Rh₂CuSe₄ in I4₁/amd, neutral V_Rh center, 28-atom host supercell by PBE → density of states within about 0.4 eV of the Fermi level 0.521 states/eV per atom
TaWS4 in P-6m2, Br substituting for S (next to 3 Ta), 1 in 16 by PBE+D3(BJ) → density of states within about 0.4 eV of the Fermi level 0.245 states/eV per atom
Mg₂AsI (112̄0) in R3m, film thickness 8.8 Å by PBEsol → mean distance to the nearest neighbour 2.590 Å, distance between the film's outermost nuclei 7.415 Å, shortest distance between two atoms 2.454 Å
Bi2Te3-type In2Te3 in R-3m by PBE+D3(BJ) → volume 30.0 Å³ per atom [expt.: In2Te3 (F-43m): volume = 35.18 Å³/atom (diffraction)]